Compound & Symmetry & Case & Theory & Remark & Result & experiment \\
\hline
tetragonal K1 La1 O6 Ti2 & #123 & +1.5% equibiaxial strain in (100) & DFT (PBE) & doubtful & hole mass (harmonic mean over directions) 1.132 m_e & - \\
beta-tin Si & - & - & GFN1-xTB (tight binding) & - & volume 16.8 Å³ per atom & Si (Fd-3m): volume = 20.02 Å³/atom (diffraction) \\
Fe9PtPdNi & Amm2 & -1.5% biaxial strain in the (100) plane & EAM (force field) & - & volume 12.0 Å³ per atom & - \\
GeSi4C4Sn & Imm2 & -3% biaxial strain in the (001) plane & DFT (PBEsol) & - & longest distance from Sn to its first shell of neighbours 2.135 Å; strain normal to the (001) plane 2.279 % & - \\
cubic Cu1 H3 Zn1 & #221 & at a pressure of 3 GPa & DFT (PBEsol) & - & density of states at the Fermi level 0.225 states/eV per atom & - \\
pyrochlore Sc2Si2O7 & - & at a pressure of 6 GPa & DFT (PBEsol) & without LO-TO splitting & highest zone-center phonon 887 cm⁻¹ & - \\
monoclinic Ge1 Si11 & #8 & +3.6% equibiaxial strain in (001) & DFT (PBE) & - & energy relative to the unstrained cell 28.58 meV/atom; mean in-plane stress, positive in tension 5.855 GPa & - \\
tetragonal O1 P1 Pb1 Y1 & #123 & - & DFT (PBE) & without LO-TO splitting & highest zone-center phonon 294 cm⁻¹ & - \\